Computed values

r2SCAN run on Cr3Mo4TiN8 (space group P3m1), biaxially strained by -3% in the (0001) plane finished: density of states within about 0.4 eV of the Fermi level = 0.478 states/eV per atom, energy relative to the unstrained cell = 39.48 meV/atom, mean in-plane stress, positive in tension = -23.73 GPa
revPBE run on Pd3Ca2Ba2CdO8 (space group P4/mmm) finished: density of states within about 0.4 eV of the Fermi level = 0.248 states/eV per atom
PBEsol run on FeCoNi2 (space group Pmm2), -2.4% biaxial strain in the (100) plane finished: density of states within about 0.4 eV of the Fermi level = 0.847 states/eV per atom, spin polarisation near the Fermi level = -44.78 %, largest spin moment on one atom = 2.712 μB, energy relative to the unstrained cell = 11.94 meV/atom, mean in-plane stress, positive in tension = -7.842 GPa
LDA run on CrPdO2 (space group C2/m), +3% axial strain along [010] at fixed cross-section finished: density of states within about 0.4 eV of the Fermi level = 0.339 states/eV per atom, largest spin moment on one atom = 2.027 μB, energy relative to the unstrained cell = 8.850 meV/atom, uniaxial stress, positive in tension = 8.827 GPa; vs experiment: CrPdO2 (R-3m): ordered moment 2.2 μB (for Cr, at 2 K, by neutron diffraction, on a single crystal)